First-principles data

Measurements on ZrCl2 (phase not stated) find a formation enthalpy of -502 kJ/mol (298.15 K). hybrid DFT (HSE06) predicts that 3R-ZrCl2 (R3m) has a ΔEf of -1.84 eV atom⁻¹.
Measurements on CoSi (P213) find a C11 of 354.3 GPa (single crystal, 6.5 K, sound velocities) and a C12 of 133.2 GPa (single crystal, 6.5 K, sound velocities). RPBE predicts that B20 CoSi has a rigidity modulus μ of the isotropic aggregate of 111 GPa, a polycrystalline elastic modulus E of 283 GPa, an isotropic transverse contraction ratio of 0.273, a C11 of 348 GPa, a C12 of 138 GPa and a C13 of 138 GPa.
r2SCAN+rVV10 gives CsCl-type TiCo a spin moment per Ti atom of 0.26 Bohr magnetons and a spin moment per Co atom of 1.39 Bohr magnetons.
When Cs2ZnSn3Se8 (P212121) is measured, a = 7.815, b = 12.653, c = 18.375 Å (293 K, diffraction, on the paper's own axes). r2SCAN0 predicts that Cs2ZnSn3Se8 (P212121) has a lattice parameter a of 7.885 Å, a b-axis lattice constant of 13.088 Å and a unit cell dimension c of 18.520 Å.
B3LYP predicts that Na2IrO3 (C2/m) (remark: the highest polar mode's) has a TO phonon wavenumber at the Brillouin zone centre of 548 1/cm.
vdW-DF2 predicts that YAu3 (Pmmn) has a cell volume per atom of 22.7 Å³ per atom.
r2SCAN+D3 gives NaCl-type TbN a C33 of 365 GPa, a C44 of 126 GPa and a C66 of 126 GPa.
Experiment gives CsIO3 (R3m) a band gap of 4.2 eV (powder). QSGW predicts that CsIO3 (R3m) (using the r²SCAN-relaxed structure) has a calculated band gap of 6.63 eV.
hybrid DFT (HSE06) gives BaHo2ZnO5 (Pnma) an optical permittivity ε_opt of 3.99.
In experiments on ZrCl4 (P2/c), the formation enthalpy is -981.1 kJ/mol. r2SCAN+D4 predicts that ZrCl4 (P2/c) has a ΔEf of -2.16 eV atom⁻¹.
SCAN gives KV4O10 (Cmcm) a net magnetic moment μ of 0.07 Bohr magnetons per atom.
Experiment gives Zr3Al (Pm-3m) a Young's modulus of 135 GPa (L1_2). r2SCAN+rVV10 predicts that Zr3Al (Pm-3m) has a rigidity modulus μ of the isotropic aggregate of 60.3 GPa, a polycrystalline elastic modulus E of 152 GPa, an isotropic transverse contraction ratio of 0.257, a C11 of 156 GPa, a C12 of 78.3 GPa and a C13 of 78.3 GPa.
vdW-DF2 gives KInSe2 (C2/c) (remark: it relaxed far from the starting structure) a lattice parameter a of 11.920 Å, a b-axis lattice constant of 11.860 Å, a unit cell dimension c of 15.980 Å and an angle β between lattice vectors a and c of 100.07 deg.
DFT (r2SCAN) gives B20 RuGe (P213) a ΔEf of -0.26 eV atom⁻¹.
Experimentally, Sb2Se3 (Pnma) has a band gap of 1.2 eV (300 K). B3LYP gives orthorhombic Sb2Se3 (structure from r2SCAN with the rVV10 vdW correction) a calculated band gap of 1.79 eV.
r2SCAN+D4 gives BeAlSiO4(OH) (P21/c) a calculated band gap of 6.41 eV.